Crystal & Space group & Case & Theory & Remark & Result & experiment \\
\hline
Nb-doped MoTe$_2$ (10^20 cm⁻³) grown at 800 °C with an anion share of 0.3 & - & - & our DFT code (r2SCAN) & an upper limit & log10 of the compensating charge per cm³ 12 & - \\
(210) NbOsP surface & Pnma, orthorhombic & - & PET-MAD, on structures that it relaxed and DFT didn't & on (210), nearest to Os and P & energy of N2's fragments side by side by a learned potential, which relaxed the structures -1.30 eV & - \\
KGdO2 & R-3m & interstitial O & r2SCAN & - & binding energy of one added O atom -0.45 eV; volume that one added O atom takes up 9.0 Å³; change of the cell's net moment with one O atom added 0.00 μB & - \\
OV⁰ in 3C-SiC with side C & - & - & VASP (PBE, k-mesh) & - & zero-phonon line 0.9537 eV; Huang-Rhys factor S 1.89; radiative lifetime 99.0 ns & - \\
(100) Th$_2$S$_3$ surface & Pnma, orthorhombic & - & PBE & - & work function 3.38 eV & - \\
IrGa$_3$ & Cmcm, orthorhombic & - & r2SCAN & - & density 9.73 g/cm³; energy above competing phases 128 meV/atom; cohesive energy 4.19 eV/atom; states at Fermi level 0.36 per eV per atom & - \\
(101) Ba$_2$Pt$_2$SiP surface & P2$_1$, monoclinic & - & r2SCAN & - & surface energy 0.76 J/m2 & - \\
MoSe2: monolayer MoSe2 with 1 C, 1 O and 1 H added, and 1 Se removed, structure 7bbc71 & - & - & our DFT code (PBEsol) & - & energy from the start 1.73 eV & - \\
C in Al22Ga24In2N48 at +2% strain & - & - & HSE (32% exact exchange) & - & energy over the unstrained binaries 35 meV per cation & - \\
maleevite (BaSi$_2$B$_2$O$_8$) & - & - & r2SCAN & - & computed band gap 6.37 eV & - \\
MgRhF$_6$ & R-3, rhombohedral & - & r2SCAN & - & volume 12.2 Å³/atom & - \\
Ca3NiCu2 & Cmcm & - & PBE & - & net magnetic moment 0.00 μB/atom & - \\
AuOF & C2/c & - & r2SCAN+D4 & - & volume 14.5 Å³/atom & - \\
(0001) CsHf$_3$Bi$_2$Sb$_3$ surface & P6$_3$/mmc, hexagonal & alternative termination & r2SCAN+rVV10 & - & surface energy 0.31 J/m2 & - \\
(001) parkerite-type Pd$_3$Bi$_2$Se$_2$ surface & - & - & r2SCAN & - & surface energy 0.29 J/m2 & - \\
(001) Ba$_4$Pd$_{11}$Cd$_2$H$_2$ surface & C2/m, monoclinic & - & r2SCAN & - & surface energy 0.36 J/m2 & - \\
NdNiSb & P4/nmm, tetragonal & - & r2SCAN & - & volume 22.5 Å³/atom & - \\
(110) GdCu$_2$ surface & Imma, orthorhombic & - & PET-MAD (on structures that it relaxed, not DFT) & - & barrier to splitting gaseous NH3 by a learned potential, which relaxed the structures 0.00 eV; barrier to splitting adsorbed NH3 by a learned potential, which relaxed the structures 0.58 eV & - \\
CsSnI$_3$ & Cmcm, orthorhombic & - & r2SCAN+rVV10 & - & volume 43.6 Å³/atom & CsSnI3 (Pnma): volume = 43.59 Å³/atom (300 K, diffraction) \\
TiN (B$_1$) structure at a richness in nitrogen of 0.98 & - & - & PBE & - & mean work function 4.13 eV; mean surface stress 0.377 N/m & - \\
Cu$_3$PaS$_4$ & P-43m, cubic & - & HSE06 & - & computed least direct gap 1.52 eV & - \\
(211) PdPtGe surface & Pnma, orthorhombic & - & r2SCAN & - & surface energy 1.20 J/m2 & - \\
Sc2BI2 & R-3m & - & optB86b-vdW & - & net magnetic moment 0.00 μB/atom & - \\
(10-10) Ba$_3$Pd$_2$Tl surface & P-3m1, trigonal & - & r2SCAN & - & work function 2.43 eV & - \\